DFT results

When triclinic Ga5Al3P4As4 (space group P1) (on the lattice of In5Al3P4As4) is calculated with HSE06 hybrid DFT, the calculated smallest direct gap is 1.295 eV.

When TlI (space group P63/mmc) is calculated with LDA (VWN) (remark: doubtful: it includes the strain energy of another functional's geometry), the energy relative to the Cmcm structure is 104.1 meV/atom.

When rhombohedral CrF3 (space group R-3c) is calculated with DFT-LDA, the net magnetic moment is 0.75 μB/atom.

We ran PBE+U on orthorhombic RbPtFeF5 (space group Imma) and found that its formation energy is -2.27 eV/atom.

We ran DFT (PBE) on rhombohedral Pt3Pb2TeS (space group R3m) (-1.5% uniaxial strain along [0001], other dimensions held) and found that its energy relative to the unstrained cell is 1.856 meV/atom and its uniaxial stress, positive in tension is -1.728 GPa.

We ran rVV10 on tetragonal Fe4Co3Ni (space group I4/mmm) (-2.4% biaxial strain in the (100) plane) and found that its net magnetic moment is 2.06 μB/atom.

When orthorhombic W3Mo3B2P2 (space group Amm2) (+1% biaxial strain in the (001) plane) is calculated with DFT (PBEsol), the lattice constant a is 3.102 Å, the lattice constant b is 9.858 Å, the lattice constant c is 8.374 Å, the density is 11.97 g/cm³, the mean distance to the nearest neighbour is 2.250 Å and the shortest distance from W to its first shell of neighbours is 2.310 Å.

When B2 HgMn (+1% uniaxial strain along [001], other dimensions held) is calculated with DFT (PBEsol), the density of states within about 0.4 eV of the Fermi level is 0.588 states/eV per atom, the largest spin moment on one atom is 3.571 μB, the energy relative to the unstrained cell is 0.308 meV/atom and the uniaxial stress, positive in tension is 0.934 GPa. Experimentally, unstrained HgMn (Pm-3m) has an ordered moment of 3.9 μB (for Mn, neutron diffraction).

When hexagonal FeSn (space group P6/mmm) (on the lattice of FeGe) is calculated with DFT (PBE), the density of states within about 0.2 eV of the Fermi level is 0.847 states/eV per atom, the spin polarisation near the Fermi level is -64.51 % and the largest spin moment on one atom is 1.286 μB. Measurements on unstrained FeSn (hexagonal kagome (CoSn type), P6/mmm) find an ordered moment of 1.85 μB (for Fe, 100 K).

We ran r2SCAN meta-GGA on rhombohedral AuSbSe2 (space group R3m) (remark: doubtful: it includes the strain energy of another functional's geometry) and found that its formation energy is -0.02 eV/atom.

When chalcopyrite CdSnP2 (space group I-42d) is calculated with DFT-LDA, the formation energy is -0.07 eV/atom. When it is measured, the formation enthalpy is -89.8 kJ/mol.

We ran PBE0@PBE on Al2Se3 (space group R3) (+0.75% biaxial strain in the (0001) plane) and found that its calculated smallest direct gap is 2.679 eV. When unstrained Al2Se3 (wurtzite, P63mc) is measured, the band gap is 3.1 eV (298 K).

When trigonal K4SbTaO6 (space group P3) is calculated with r2SCAN meta-GGA, the shear modulus (Hill average) is 14.05 GPa, the Young's modulus (Hill average) is 38.14 GPa, the elastic constant C11 is 87.81 GPa, the elastic constant C12 is 40.82 GPa and the elastic constant C13 is 3.47 GPa.

When trigonal BaCdSnH2 (space group P3m1) is calculated with DFT (PBEsol), the volume is 19.8 Å³/atom.

When tetragonal Ba2ZrTiO6 (space group P4/mmm) (-0.8% biaxial strain in the (100) plane) is calculated with rigid-ion Morse (force field), the energy relative to the unstrained cell is 1.955 meV/atom and the mean in-plane stress, positive in tension is -2.877 GPa.

We ran DFT-LDA on orthorhombic HfSnGe2O8 (space group Cmm2) (+2.4% biaxial strain in the (010) plane) and found that its calculated band gap is 1.03 eV.

We ran DFT (PBE) on monoclinic Co2Au2In3Al3 (space group Pm) (-2.4% biaxial strain in the (001) plane) and found that its calculated band gap is 0.00 eV.

We ran DFT (PBEsol) on orthorhombic ZrTiSi4 (space group F222) (-0.8% uniaxial strain along [010]) and found that its density of states within about 0.2 eV of the Fermi level is 0.358 states/eV per atom.

When antifluorite Na2O (+1.5% shear strain between [001] and [110]) is calculated with DFT-LDA, the mean electron effective mass is 0.33 m_e.

When monoclinic CoMnV2O7 (space group C2) (-3% uniaxial strain along [010]) is calculated with DFT (PBEsol), the longest distance from O to its first shell of neighbours is 2.278 Å and the mean transverse strain is 0.919 %.

When SnMoO4 (space group Cmmm) (+0.5% biaxial strain in the (001) plane) is calculated with DFT (PBE), the net magnetic moment is 0.32 μB/atom.

When monoclinic AgCuAl2 (space group P2/m) (+2.4% biaxial strain in the (001) plane, other dimensions held) is calculated with DFT (PBE) (remark: without LO-TO splitting), the highest zone-center phonon frequency is 304 cm-1.

When orthorhombic Al3PAs2 (space group Imm2) (on the lattice of Ga3PAs2) is calculated with WC (remark: doubtful), the mean electron effective mass is 0.31 m_e.

We ran DFT (PBE) on rhombohedral Ag2TaNbO6 (space group R3) (+3% biaxial strain in the (0001) plane) and found that its energy relative to the unstrained cell is 14.88 meV/atom and its mean in-plane stress, positive in tension is 6.000 GPa.